Calculated properties

With SevenNet-l3i5 (machine-learned potential), we obtain for CoSb2-type IrN2 (remark: without LO-TO splitting) a highest optical phonon frequency at Γ of 807 cm^-1.
With HSE06, we obtain for trigonal Al2GaNP2 (P3m1, no. 156) (-1% isotropic strain within the (0001) plane) a volume per atom of 16.6 Å³/atom.
Calculations on rhombohedral Al2MgTe4 (R-3m, no. 166) with r2SCAN+D3(BJ) yield a min. optical phonon freq. at Γ (imag. as negative) of 31.90 cm^-1, an average lattice thermal conductivity at 300 K of 6.938 W/mK, a lattice thermal conductivity perpendicular to the c axis at 300 K of 9.939 W/mK, a lattice contribution to the c-axis thermal conductivity at 300 K of 0.937 W/mK and an orientation-averaged phonon thermal conductivity at 300 K for isotopically pure material of 7.326 W/mK.
Calculations on monoclinic Mg2N3Ta (C2/c, no. 15) with M11-L yield a hole eff. mass (directional harmonic avg.) of 0.671 m_e.
With rigid-ion Morse (force field), we obtain for B1 CaO (+3% [110] uniaxial strain, lateral dimensions fixed) an E_strained − E_unstrained of 7.258 meV per atom and a uniaxial normal stress (compression negative) of 5.502 GPa.
With HSE12s, we obtain for ZrIr2Pt (P4/mmm) a min. optical phonon freq. at Γ (imag. as negative) of 138.0 cm^-1.
With r2SCAN, we obtain for rhombohedral Cu2PdSn4 (R-3m, no. 166) (remark: without LO-TO splitting) a highest optical phonon frequency at Γ of 192 cm^-1.
Calculations on rhombohedral Al2CaO6Sn (R3, no. 146) with r2SCAN yield a volume per atom of 10.3 Å³/atom.
Calculations on hexagonal BCl3 (P6_3/m, no. 176) with PBEsol+D3 (remark: without LO-TO splitting) yield a highest optical phonon frequency at Γ of 933 cm^-1.
Calculations on tetragonal AgPt2Zr (P4/mmm, no. 123) with PBEsol yield a min. optical phonon freq. at Γ (imag. as negative) of 101.7 cm^-1.
With HSE06, we obtain for monoclinic Bi2K3Li2Rb (Pm, no. 6) a volume per atom of 38.6 Å³/atom.
Calculations on Ba2P2O7 (C2/m) with AM05 yield a calculated direct band gap of 5.127 eV.
Calculations on triclinic CuO3Se (P-1, no. 2) with HSE03 (remark: not the ground state) yield a magnetic moment per atom of 0.20 μB per atom. As measured, CuO3Se (Pnma) has a saturation moment per atom of 0.14 μB (powder, magnetometry).
With HSE06, we obtain for orthorhombic GeN2Zn (uniaxial [100] strain of -1%) a calculated electronic band gap of 3.25 eV. As measured, unstrained GeN2Zn (orthorhombic, Pna21) has a band gap of 3.3 eV (direct).
With TM, we obtain for rhombohedral OV (R-3m, no. 166) a DOS near EF (about ±0.2 eV) of 0.702 states/eV per atom and a ⟨vF⟩ of 4.543 10⁵ m/s.
With SevenNet-0 (machine-learned potential), we obtain for orthorhombic N3NbTa2 (Amm2, no. 38) a volume per atom of 11.0 Å³/atom.
Calculations on tetragonal AuMgPtSc (P4mm, no. 99) with PET-MAD-S 1.6 (machine-learned potential) yield a bulk elastic modulus of 91 GPa.
Calculations on orthorhombic BaInPtSn2 (Imm2, no. 44) (+1.6% isotropic strain within the (001) plane) with optB88-vdW yield a DOS near EF (about ±0.2 eV) of 0.457 states/eV per atom, an E_strained − E_unstrained of 3.101 meV per atom and an avg. in-plane stress (+ = tension) of 1.170 GPa.
Calculations on YIn (Cmcm) with PBEsol yield a volume per atom of 26.6 Å³/atom. In experiments on YIn (Pm-3m), the volume is 27.65 Å³/atom (diffraction).
Calculations on Ca2MgSe3 (Immm) with PBEsol yield a volume per atom of 23.6 Å³/atom.
With HSE06, we obtain for CsCl-type HK (Pm-3m, no. 221) a volume per atom of 19.5 Å³/atom. Measurements on HK (Fm-3m) find a volume of 23.15 Å³/atom (diffraction).
With PBEsol, we obtain for triclinic Li3MgPt4Sc4 (P-1, no. 2) a formation enthalpy of -0.83 eV/atom.
Calculations on rhombohedral ordered Ge1.5Sn1.5C (R3m, no. 160) with MACE-MPA-0 (machine-learned potential) yield a volume per atom of 20.5 Å³/atom.
With PBEsol, we obtain for Li3Zn (P63/mmc) a phonon resistivity ρph perpendicular to c at T = 300 K of 18.58 μΩ-cm, an e-ph resistivity at 300 K (I ∥ c) of 14.67 μΩ-cm, a total EPC strength λ of 0.514 and an electron mean free path at 300 K of 6.970 nm.